Ba2AgAu4Bi3 in P-4m2
functional: DFT-r2SCAN
remark: without LO-TO splitting
maximum zone-center phonon frequency (no LO-TO splitting): 123 cm-1

SrSiAs2 in I-42d
functional: DFT-PBEsol
remark: doubtful
orientationally averaged electronic relative permittivity εr,∞: 11.61
static refractive index n(0) averaged over directions: 3.407

tetragonal GeSi4C4Sn in No. 82
functional: PET-OMAD-S (machine-learned potential)
Hill-averaged shear modulus GH: 116.6 GPa
Hill Young's modulus EH: 281.0 GPa
elastic tensor component C11: 287.7 GPa
elastic tensor component C12: 81.53 GPa
elastic tensor component C13: 105.0 GPa
elastic tensor component C33: 267.9 GPa

Nb2O2I3Br in P1
functional: r²SCAN+D3(BJ)
remark: doubtful
orientationally averaged effective hole mass (harmonic average): 2.663 m₀

orthorhombic Ge2Sn2Si3C in No. 38
functional: DFT-r2SCAN
mean atomic volume: 21.5 Å³ per atom

Mg2SiO4 in Fd-3m
functional: HSE12
calculated energy band gap: 7.53 eV
measured: Mg2SiO4 (Pnma): optical gap 8.4 eV (optical absorption and reflectivity)

triclinic AlGaHgS3Se in No. 1
functional: r²SCAN+D3(BJ)
orientationally averaged electronic relative permittivity εr,∞: 6.020
static refractive index n(0) averaged over directions: 2.454

hexagonal GaHf2B6 in No. 191
functional: MS2
enthalpy of formation: -0.47 eV/atom

orthorhombic ScLa3S4 in No. 65
functional: PET-OMAD-S (machine-learned potential)
Hill-averaged shear modulus GH: 30.01 GPa
Hill Young's modulus EH: 81.92 GPa
νH: 0.365
longitudinal wave velocity of the polycrystalline aggregate: 5.108 km/s
vt (polycrystal): 2.357 km/s
θD from elastic constants: 279.4 K

tetragonal AlGa2NP2 in No. 119, uniaxially strained by -1.5% along [001]
functional: DFT-r2SCAN
remark: without LO-TO splitting
maximum zone-center phonon frequency (no LO-TO splitting): 525 cm-1

cubic Sc4Ni3Mg in No. 229
functional: DFT-PBEsol
enthalpy of formation: -0.29 eV/atom

Hf2TaInC in P4/mmm
functional: PET-OMat-S (machine-learned potential)
mean atomic volume: 17.8 Å³ per atom